Formula & Symmetry & Case & measured & Theory & Result \\
\hline
Ag$_3$Cu$_4$ & R3 & neutral silver vacancy, 28-atom host supercell, Ag-rich regime & - & r2SCAN meta-GGA & E$_f$ 0.8 eV \\
B$_2$HfNi$_2$ & I4/mmm & - & - & DFT (PBEsol) & C$_{33}$ 463.2 GPa; C$_{44}$ 181.8 GPa; Poisson's ratio (Voigt–Reuss–Hill average) 0.244; longitudinal acoustic velocity (polycrystalline average) 6.662 km s⁻¹; polycrystalline shear wave velocity 3.875 km s⁻¹; θ$_D$ from elastic constants 594.4 K \\
BeHg$_4$Te$_5$ & Cm & - & - & PET-MAD-S 1.6 (machine-learned potential) & incompressibility 42 GPa \\
Al$_3$CuTi$_2$ & P6$_3$/mmc & - & - & DFT-LDA & net magnetic moment μ 0.0 Bohr magnetons per atom \\
CdHgSe$_4$Zn$_2$ & P1 & neutral cadmium-on-mercury antisite, supercell size: 32 atoms & - & HSE06 hybrid DFT & calculated maximum bandgap in the neighbourhood of the Fermi energy 1.325 eV; calculated E$_{gap}$ (HOMO-LUMO) 1.325 eV \\
Cd$_2$Se$_3$Zn & Imm2 & gallium replacing cadmium, 1 out of 10 & undoped Cd2Se3Zn (alloy, P63mc): band gap 1.99 eV (295 K, photoluminescence) & DFT (PBEsol) & calculated maximum bandgap in the neighbourhood of the Fermi energy 0.532 eV; calculated E$_{gap}$ (HOMO-LUMO) 0.000 eV \\
MoTaW$_6$ & Cmmm & neutral tantalum vacancy, supercell size: 32 atoms & - & r2SCAN meta-GGA & mean density of states in a window of roughly ±0.4 eV centred on E$_F$ 0.450 states/eV per atom \\
Co$_7$Mn & Fm$\bar{3}$m & neutral cobalt vacancy (next to 10 Co and 2 Mn), supercell size: 32 atoms & - & DFT (PBEsol) & mean density of states in a window of roughly ±0.4 eV centred on E$_F$ 1.439 states/eV per atom; near-E$_F$ spin polarization -17.70 %; M$_{tot}$ per cell 47.86 μ_B; highest spin magnetic moment among all atomic sites 2.127 μ_B \\